| formula | space group | case | theory | remark | result | experiment |
|---|---|---|---|---|---|---|
| trigonal LuBiAlTe3 | P-3m1 | - | r2SCAN+D4 | - | bulk modulus 23 GPa | - |
| trigonal Mg4VO5 | P-3m1 | temperature: 300 | r2SCAN+U | without scattering by spins | mean lattice thermal conductivity with one isotope of each element at 300 K by the Boltzmann equation in r2SCAN+U 29.38 W/(m K) | - |
| tetragonal Al2CS | I-42d | temperature: 300 | DFT-r2SCAN | - | lattice thermal conductivity along c at 300 K by the Boltzmann equation in r2SCAN 69.37 W/(m K) | - |
| rhombohedral Pd3S8 | R-3 | - | DFT-r2SCAN | - | bulk modulus 76 GPa | - |
| monoclinic Ti3Ru3AsP2(42-1) slab | Cm | - | r2SCAN+rVV10 | - | surface energy 1.91 J/m² | - |
| rhombohedral Mg3InAsSe3 | R3m | start: r²SCAN, carriers: electrons | G0W0@r2SCAN | - | electron mass by G0W0, in the lightest direction 0.11 mₑ; electron mass by G0W0, in the heaviest direction 0.23 mₑ; assured density-of-states mass of the electrons by G0W0 0.14 mₑ; complexity factor of the electrons by G0W0 1; assured complexity factor of the electrons by G0W0 1 | - |
| Li2Ba3Zr(PO4)4 | P3 | - | DFT-HSE06 | - | highest vibration at Γ, without the longitudinal shift, in HSE06 1246 cm⁻¹; strength of the strongest infrared line in HSE06 4310 km/mol per formula unit; strength per volume of all the infrared lines in HSE06 52.90 km/mol per Å³; share of the strongest infrared line in the strength of all, in HSE06 22 %; frequency of the strongest infrared line in HSE06 970 cm⁻¹ | - |
| monoclinic Ag5Mn4Ga5CrTe15 | Cm | - | DFT-HSE06 | - | calculated band gap 0.79 eV | - |
| CsNi2CoO6 | Cmcm | - | r2SCAN+U | - | calculated least direct gap 1.93 eV | - |
| PtVO4 | C2/m | - | r2SCAN+U | the magnetic order is undecided | net magnetic moment 0.00 μB per atom | - |
| cubic magnesium silver antimonide (MgAgSb) | F-43m | - | r2SCAN, with independent particles | - | film's extinction coefficient k at 365 nm 3.92; film's refractive index n at 365 nm 3.01 | - |
| Na2Cu3Se3 | Cmcm | - | r2SCAN+rVV10 | - | least plasma energy over polarisations 0.23 eV; ratio of the second-greatest to the greatest of the three principal plasma energies 0.82; share of sunlight that a flat surface absorbs 63 %; transmittance of daylight through a film 10 nm thick 95 %; plasmonic quality −ε1/ε2 at 633 nm 0.00; reflectance at 633 nm 7 % | - |
| hexagonal iron oxyfluoride (FeOF) | P-6m2 | - | r2SCAN+U | - | largest atomic moment 3.84 μB; magnetisation 0.00 T; lead of parallel spins over the best other order -269 meV per magnetic atom | FeOF (P42/mnm): ordered moment = 4.8 μB (for Fe, 4.2 K) |
| wurtzite indium arsenide | P6_3mc | - | QSGW with the vertex | - | band gap by QSGW with the vertex 0.54 eV; least direct gap by QSGW with the vertex 0.54 eV | InAs (wurtzite, P63mc): band gap = 0.44 eV (nanostructure, 300 K, polarized photocurrent spectroscopy), band gap = 0.48 eV (nanostructure, 10 K, polarized photocurrent spectroscopy) |
| chalcopyrite lithium aluminum telluride(110) slab | - | - | r2SCAN+rVV10 | - | surface energy 0.49 J/m² | - |
| tetragonal PdCu3 | I4/mmm | - | DFT-r2SCAN | - | shear modulus 55 GPa; Young's modulus 149 GPa | - |